DFT results

formula & symmetry & case & method & remark & result & experiment \\
\hline
hexagonal lithium borocarbide & P6$_3$/mmc & (0001) surface plane & r²SCAN+rVV10 & - & workfunction 1.92 eV & - \\
triclinic In$_8$Ga$_6$AlMoF$_{32}$ & P1 & - & DFT (r2SCAN) & - & D$_{calc}$ 4.86 g/cm^3; formation energy with respect to competing phases 30 meV atom⁻¹; cohesion energy 4.14 eV atom⁻¹ & - \\
rhombohedral ordered Mg$_{0.5}$Zn$_{0.5}$O & R-3m & - & r²SCAN+rVV10 & - & theoretical band gap E$_g$ 3.40 eV & Mg0.5Zn0.5O (alloy): band gap = 4.5 eV (film) \\
Ag9Ta8O24 & R-3 & - & DFT (r2SCAN) & - & total magnetic moment per atom 0.00 μB/atom & - \\
NbO2(NO3) & P-1 & - & rev-vdW-DF2 & - & E$_f$ -1.52 eV atom⁻¹ & - \\
hexagonal CsB$_4$CN$_3$ & P6$_3$/mmc & (0001) surface plane & DFT (r2SCAN) & - & specific surface energy 0.33 J m⁻² & - \\
LiPr2Ni2 & P4/mbm & - & DFT (r2SCAN) & - & E$_f$ -0.14 eV atom⁻¹ & - \\
LaMoO4Cl & Pc & - & DFT (r2SCAN) & - & D$_{calc}$ 4.93 g/cm^3; formation energy with respect to competing phases -36 meV atom⁻¹; cohesion energy 5.96 eV atom⁻¹ & - \\
cubic ScPt$_7$ & Fm-3m & - & DFT (r2SCAN) & - & E$_f$ -0.55 eV atom⁻¹ & - \\
triclinic Sn$_5$O$_6$ & P-1 & - & hybrid DFT (HSE06) & - & theoretical smallest valence-to-conduction band separation at the same k-point 2.31 eV & - \\
orthorhombic thallium(I) perrhenate & Pbcn & (011) surface plane & r²SCAN+rVV10 & perhaps lowered by a distortion & specific surface energy 0.27 J m⁻² & - \\
orthorhombic zinc orthoborate & Pnnm & (011) surface plane & DFT (r2SCAN) & - & valence band maximum below the vacuum level 6.44 eV & - \\
rhombohedral ScAl$_{13}$As$_{14}$ & R3 & - & RPBE & - & H adsorption energy (RPBE) 0.71 eV & - \\
cubic sodium molybdate & Fd-3m & - & r²SCAN+U & - & D$_{calc}$ 3.67 g/cm^3; formation energy with respect to competing phases -100 meV atom⁻¹ & density = 3.5 g/cm³ \\
orthorhombic TiRhAs & Pnma & compare: structure & DFT (LDA) & - & V$_0$ (LDA) 14.33 Å3/atom; LDA formation energy -0.953 eV atom⁻¹ & volume = 14.88 Å³/atom (diffraction) \\
rhombohedral SmZnAsO & R-3m & - & hybrid DFT (HSE06) & - & E$_f$ -1.94 eV atom⁻¹ & - \\